- Ba3AlSb3 in Cmce: r2SCAN+rVV10 volume per atom 38.5 Å^3/atom
- In-Bi compound InBi in Fm-3m: r2SCAN+rVV10 volume per atom 30.1 Å^3/atom [lab value: InBi (P4/nmm): volume = 29.88 Å³/atom (diffraction)]
- La2Ir2Cu in Immm: DFT (r2SCAN) volume per atom 21.4 Å^3/atom
- sodium protactinium titanium sulfide (Na<sub>2</sub>PaTiS<sub>4</sub>) in P2/m: DFT (r2SCAN) volume per atom 21.0 Å^3/atom